ordered Mg₀.₄Cd₀.₄Hg₀.₂Se₀.₂Te₀.₈ (Cm, monoclinic), (010) plane strained biaxially by -3%, remaining dimensions unchanged | r²SCAN | min. optical phonon freq. at Γ (imag. as negative) 18.28 cm⁻¹
ordered SnS₀.₂₅Se₀.₂₅Te₀.₅ (R-3m, rhombohedral) | GGA-PBEsol | min. optical phonon freq. at Γ (imag. as negative) 18.78 cm⁻¹
ZrTiGe (I4/mmm, tetragonal) | HSE | min. optical phonon freq. at Γ (imag. as negative) 118.9 cm⁻¹
chalcopyrite CuGaSe2 (I-42d) | r²SCAN | min. optical phonon freq. at Γ (imag. as negative) 65.49 cm⁻¹
Er2Ni2Sn (Immm) | SevenNet-l3i5 (machine-learned potential) (remark: not the ground state) | min. optical phonon freq. at Γ (imag. as negative) 84.19 cm⁻¹
CdHg3Te4 (P-4m2) | PET-MAD-S 1.6 (machine-learned potential) | min. optical phonon freq. at Γ (imag. as negative) 14.77 cm⁻¹
quartz (silicon(IV) oxide) (P3₂21, trigonal), under 8 GPa | GGA-PBEsol | min. optical phonon freq. at Γ (imag. as negative) 146.2 cm⁻¹ | direction-averaged lattice contribution to the thermal conductivity at 300 K 12.39 W/mK | lattice thermal conductivity perpendicular to the c axis at 300 K 8.353 W/mK | κL,c(300 K) 20.45 W/mK | lattice thermal conductivity (κxx + κyy + κzz)/3 at 300 K with one isotope per element 12.43 W/mK [experiment: SiO2 (P3221) at ambient pressure: thermal conductivity 10.4 W/(m K) (along c, 300 K, TPRC recommended value from measurements); SiO2 (quartz, P3121) at ambient pressure: thermal conductivity 7.7 W/(m K), thermal conductivity 6.69 W/(m K) (single crystal, in the basal plane, approximate value)]
CaCu5-type SrPt₅, -2.4% (10-10) biaxial strain | CHGNet 0.3.0 (machine-learned potential) | min. optical phonon freq. at Γ (imag. as negative) 29.18 cm⁻¹
Mg₄P₂O (I4/mmm, tetragonal) | DFT-LDA | min. optical phonon freq. at Γ (imag. as negative) 127.7 cm⁻¹ | average high-frequency dielectric constant 8.236 | n_avg (long-wavelength limit, mean over directions) 2.870
ordered NbW₀.₅Mo₁.₅ (Cmm2, orthorhombic) | GGA-PBEsol | min. optical phonon freq. at Γ (imag. as negative) 66.73 cm⁻¹ | electron-phonon coupling constant λ 0.323 | electron MFP at 300 K 12.40 nm
ordered ZnSe₀.₄Te₀.₆ (R3m, rhombohedral) | Stillinger-Weber (force field) | min. optical phonon freq. at Γ (imag. as negative) 35.52 cm⁻¹
gallium monotelluride (R-3m, rhombohedral), ε_[11-20] = -0.75%, uniaxial | r2SCAN+D3(BJ) | min. optical phonon freq. at Γ (imag. as negative) 48.56 cm⁻¹